crystal	symmetry	system	method	remark	calculated band gap [eV]	lab value
orthorhombic ZrInSb2	Amm2	-	SCAN+rVV10	-	0.00	-
tetragonal dilithium oxide(101)	P42/mnm	10.0 Å slab	sX-LDA	-	4.08	bulk Li2O (Fm-3m): band gap = 8.0 eV
orthorhombic InB4Sb5	Imm2	-	HSE06	-	0.00	-
MgRh2Zn2	-	(100) film, about 14 Å thick (on the ordered crystal's own axes), with In for the outermost Zn	r2SCAN	-	0.00	-
MoRh2Zn	P4/mmm	(110) surface, 7.9 Å film	HSEsol	-	0.00	-
orthorhombic Ti3TaW4(100)	Cmm2	4.7 Å slab	HISS	-	0.00	-
Heusler TiFe2Sn	Fm-3m	-	PBEsol+SOC	-	0.00	-
AlGaSe2	Cm	-	LDA	-	0.98	-
rhombohedral InSbSnS(11-20)	R3m	4.8 Å slab	HSE06	-	1.58	-
tetragonal RbO4I(001)	I41/a	12.9 Å slab	r2SCAN	doubtful: two programs disagree under PBEsol	3.33	-
tetragonal Hf8Si(100)	I4/mmm	18.6 Å slab	HSE06	-	0.00	-
W2Mo3	-	(110) film, about 9 Å thick	HSE06	-	0.00	-
W2TlInO2Br8	P-1	-	r²SCAN+rVV10	-	0.00	-
monoclinic LiTlCl4	C2/m	-	HSE06+D3	-	3.43	-
orthorhombic FeGeOS(010)	P212121	7.2 Å slab	HSE06	doubtful	0.61	-
BaPb4S5	Immm	-	HSE06	-	1.62	-
Fe5CoNi4	-	(110) film, ~8 Å thick ({310} of the parent tetragonal lattice), outermost Fe replaced by Pt	HSE06	-	0.00	-
MgYPd4Sn2	R-3m	(10-10) surface, 5.3 Å film	HSE06	-	0.00	-
cubic Cs2TlMnCl6(110)	Fm-3m	7.5 Å slab	HSE06	-	1.54	-
hexagonal HoFe3BC	P63/mmc	-	PBEsol	-	0.00	-
SrAgZn2In	Imm2	(100) surface, 4.3 Å film	HSE06	-	0.00	-
tetragonal FrCdP(100)	P4/nmm	20.2 Å slab	HSE06	-	0.72	-
orthorhombic TiRuSi(100)	Pnma	9.0 Å slab	HSE06	-	0.00	-
monoclinic HfSeTe	P21/m	sheet, N = 2 layers	LDA	-	0.00	-